Task: estimate the r2SCAN meta-GGA result for InGaOs (No. 107).
Answer: average volume per atom 16 Å³ per atom

Q: What does DFT (PBEsol) give for BaCsBr3 (No. 167)?
A: The average volume per atom is 45 Å³ per atom.

Task: estimate the SCAN result for InIr7 (No. 225).
Answer: average volume per atom 14 Å³ per atom

Task: estimate the PET-OMat-S+D3(BJ) (machine-learned potential) result for BeCs4Sb2 (No. 166).
Answer: average volume per atom 49 Å³ per atom

Q: What does r2SCAN+D3(BJ) give for BiGaTe3 (Cmc21)?
A: The average volume per atom is 35 Å³ per atom.

Q: What does DFT (PBEsol) give for LaGa3Al (I4mm)?
A: The average volume per atom is 20 Å³ per atom.

Q: What does PET-OMAD-S (machine-learned potential) give for AlTaTiC (No. 187)?
A: The average volume per atom is 14 Å³ per atom.

Q: What does SevenNet-0 (machine-learned potential) give for NiIrGeSi (No. 26) (remark: doubtful: it relaxed to a cell whose proportions differ from the given one's by over 8%)?
A: The average volume per atom is 14 Å³ per atom.

Task: estimate the optB86b-vdW result for GaBiSeO6 (No. 149).
Answer: average volume per atom 12 Å³ per atom

Q: What does r2SCAN+SOC give for GaLi2 (No. 63) (-1% uniaxial strain along [010])?
A: The average volume per atom is 15 Å³ per atom.
Measurements on unstrained GaLi2 (Cmcm) find a volume of 15.83 Å³/atom (diffraction).

Task: estimate the GFN1-xTB (tight binding) result for Ga2InN3 (No. 119).
Answer: average volume per atom 14 Å³ per atom

Task: estimate the BLYP result for LaSe2 (Immm) (+2.25% biaxial strain in the (010) plane).
Answer: average volume per atom 33 Å³ per atom